According to PBEsol, the (11-20) surface plane of InGaN$_{2}$ (space group P3m1) (5.0 Å thick film) has a calculated band gap E$_{g}$ of 0.62 eV. In experiments on In0.5Ga0.5N (alloy, wurtzite, P63mc), the band gap is 1.75 eV (film, 295 K, optical absorption).
According to PBE+D3(BJ), a neutral sulfur antisite on the tungsten site in WMoS$_{4}$ (space group P-3m1) (48-atom supercell, referenced to the pure elements) has a ΔE$_{f}$ of 5.70 eV.
At the PBE+D3(BJ) level, a nanosheet of tetragonal FeTe (space group P4/nmm) (2L) shows a WF of 4.32 eV. In experiments on FeTe (P4/nmm), the work function is 4.43 eV (film, 10 layers, (001) face, UPS).
According to PBEsol, a titanium-for-tantalum substitution (site 3 of 3) in TaNbO$_{5}$ (space group P1) (1/6 substitution) has a calculated largest gap near E$_{F}$ of 2.692 eV and a calculated HOMO-LUMO gap of 0.000 eV.
At the PBEsol level, a neutral vacancy on the carbon sublattice in Ti$_{3}$CN$_{2}$ (space group I4/mmm) (30-atom simulation cell) shows a N(E) within ~0.4 eV of E$_{F}$ of 0.385 states/eV per atom.
At the LAK level, a nanosheet of PbSb$_{2}$Te$_{4}$ shows an E$_{vac}$ − E$_{CBM}$ of 4.05 eV.
According to LDA (VWN), a (110) film of Al (about 10 Å thick, with Ni for the outermost Al) has a N(E) within ~0.2 eV of E$_{F}$ of 0.502 states/eV per atom.
At the r2SCAN+rVV10 level, a nanosheet of Sb$_{4}$Se$_{3}$Te$_{3}$ (space group P2/m) (2L) shows a cleaving energy of 0.31 J/m2.
According to optB88-vdW, a neutral Si vacancy (site 2 of 4) in Si2CGe (space group P3m1) (32-atom cell, from the pure elements) (remark: doubtful: it includes the strain energy of another functional's geometry) has a ΔE$_{f}$ of -0.21 eV.
According to PBEsol, a neutral titanium antisite on the hafnium site (site 3 of 4) in Hf$_{4}$TiC$_{2}$N$_{3}$ (space group Cm) (30-atom supercell, referenced to the pure elements) has a ΔE$_{f}$ of 0.28 eV.
At the SevenNet-l3i5 (machine-learned potential) level, MgZnSn$_{2}$O$_{6}$ (space group R3) shows a shear modulus (VRH average) of 56.51 GPa, a Hill Young's modulus E$_{H}$ of 149.6 GPa, a c$_{11}$ of 264.7 GPa, a c$_{12}$ of 122.9 GPa, a c$_{13}$ of 79.14 GPa and a c$_{33}$ of 202.5 GPa.
According to r2SCAN+rVV10, LaPd$_{2}$In (space group P6$_{3}$/mmc) has a N(E) within ~0.4 eV of E$_{F}$ of 0.491 states/eV per atom.
According to r2SCAN, the (001) surface of α-cristobalite SiO2 (space group P41212) (21.1 Å film) has an E$_{vac}$ − E$_{CBM}$ of 3.83 eV. In experiments on SiO2 (amorphous), the electron affinity is 0.9 eV (298 K).
At the PBEsol+U level, the (001) surface plane of NaMnF$_{4}$ (space group P2$_{1}$/c) (5.6 Å thick film) shows a magnetic moment of 0.67 μB per atom.
According to GLLB-SC, alpha-CsPbI$_{3}$ (space group Pm-3m) has an electron effective mass of 0.20 m₀.
According to PBE, the (100) surface plane of SrCoNiAs$_{2}$ (space group I-4m2) (4.0 Å thick film) has a N(E) within ~0.2 eV of E$_{F}$ of 0.635 states/eV per atom and a spin polarisation near the Fermi level of -9.55 %.
At the optB88-vdW level, Ag$_{3}$Cu$_{2}$AuIn$_{2}$ (space group Pmm2) shows an enthalpy of formation of 0.15 eV per atom.
At the PET-OMat-S (machine-learned potential) level, the (001) surface plane of Mn$_{2}$CoO$_{3}$ (space group Immm) (17.8 Å thick film) shows a specific surface energy of 1.19 J/m2.
At the PET-OMat-S+D3(BJ) (machine-learned potential) level, Sc$_{2}$AlN$_{3}$ (space group I4/mmm) shows a bulk modulus B$_{0}$ of 216 GPa.
At the PBEsol level, the (010) surface of γ-Y2Si2O7 (space group P21/c) (16.2 Å film) shows an average nearest-neighbor distance of 1.745 Å, a slab thickness between the outermost nuclei of 15.25 Å and a minimum interatomic distance of 1.626 Å.
At the PBE level, FeB-type TiSi shows an enthalpy of formation of -0.77 eV per atom. In the lab, it shows a formation enthalpy of -143 kJ/mol, or -0.741 eV/atom (mass spectrometry).
At the LDA level, WMoN$_{2}$ (space group P3m1) shows a c$_{33}$ of 672.3 GPa and a c$_{44}$ of 43.43 GPa.
According to PBEsol, an indium-for-germanium substitution in a sheet of GeSe$_{2}$ (1/12 substitution) (remark: doubtful) has a total spin moment m$_{s}$ of the cell of 0.453 μ_B and a largest atomic spin magnetic moment of 0.017 μ_B.
According to HSE06, AuYSe$_{2}$ (space group P3m1) has a calculated band gap E$_{g}$ of 0.62 eV.